Calculated properties

Zr4SnC2Se in P-6m2, no. 187, (0001) in-plane biaxial strain of -2.25% | PBEsol | volume per atom 16.3 Å³ per atom
francium tin hydride Fr2SnH6 in P-3m1, no. 164 | SCAN | volume per atom 19.0 Å³ per atom
zinc tin telluride Zn2SnTe3 in P-3m1, no. 164 | r2SCAN | volume per atom 26.0 Å³ per atom
TiIrSi in Pnma, +1% uniaxial strain along [001] | PET-OMAD-S (machine-learned potential) | volume per atom 14.3 Å³ per atom
titanium ruthenium molybdenum nitride TiRu2MoN4 in P-3m1, no. 164, at 3 gigapascals | PET-MAD-S 1.6 (machine-learned potential) | volume per atom 9.7 Å³ per atom
calcium aluminum tantalum oxide Ca2AlTaO6 in Fm-3m, no. 225 | r2SCAN | volume per atom 11.3 Å³ per atom
Co7PdNi2 in P3m1 | r2SCAN | volume per atom 11.2 Å³ per atom
intermetallic CaSc2Ni in P4/mmm, no. 123 | BEEF-vdW | volume per atom 23.7 Å³ per atom
sodium silver thallium fluoride Na2AgTlF6 in R3, no. 146 | PBEsol | volume per atom 15.1 Å³ per atom
SrMg3Ge8O20 in Pm, no. 6 | MACE-MPA-0 (machine-learned potential) | volume per atom 10.9 Å³ per atom
intermetallic Ir5Ni3 in I-4m2, no. 119, (001) in-plane biaxial strain of -0.8% | HSE06 | volume per atom 12.7 Å³ per atom
ZrGeSi4N8 in I-4 | GFN1-xTB (tight binding) | volume per atom 11.2 Å³ per atom
bronze-phase TiO2 | SevenNet-0 (machine-learned potential) | volume per atom 12.2 Å³ per atom; vs observed: TiO2 (P42/mnm): volume = 10.38 Å³/atom (diffraction)
Al4AsSb3 in Pc, no. 7 | r2SCAN | volume per atom 27.8 Å³ per atom
NaBrF2 in R-3m, at 5 GPa | PBEsol | volume per atom 15.9 Å³ per atom
Hg4ZnSe4Te in Imm2, no. 44, (001) in-plane biaxial strain of +1% | SevenNet-l3i5 (machine-learned potential) | volume per atom 30.7 Å³ per atom